Simulation summary

Formula	Symmetry	Case	Functional	Remark	Result	lab value
Rb2TeCl3Br3	R3m	+4.5% uniaxial strain along [11-20]	LAK	-	hole mass (harmonic mean over directions) 1.579 m_e	-
AlAsGa2P2	P3m1	-	MACE-MPA-0+D3(BJ) (machine-learned potential)	without LO-TO splitting	highest zone-center phonon frequency 426 cm⁻¹	-
FeIn2S4	Fd-3m	non-spin-polarized	HSE03	-	calculated band gap 0.00 eV	FeIn2S4 (alloy, Fd-3m): band gap = 1.38 eV (300 K, optical transmission)
CsMo2O8Sc	P-3m1	-0.5% [1-100] uniaxial strain	PBE	-	calculated smallest direct gap 3.624 eV	-
O3PbTe	P2_1/m	-	SevenNet-l3i5 (machine-learned potential)	-	formation energy -1.12 eV per atom	-
Ni	Fm-3m	-	PBEsol	-	density 9.390 g/cm³; mean distance to the nearest neighbour 2.448 Å; lattice constant a 3.463 Å; mean distance from the Ni site to its 12 nearest neighbours 2.448 Å	density = 8.902 g/cm³ (cubic close-packed, 298 K), a = 3.52 Å (cubic, 300 K)
ordered HfGe0.5Si0.5O4	Cmm2	+5.4% shear, axes [001] and [100]	PET-OMat-S (machine-learned potential)	-	energy relative to the unstrained cell 11.01 meV/atom; shear stress 6.098 GPa	-
Al4LaTi	P6/mmm	uniaxially strained by +4.5% along [11-20], zero transverse strain	PW91	-	density of states within about 0.2 eV of the Fermi level 0.695 states/eV per atom	-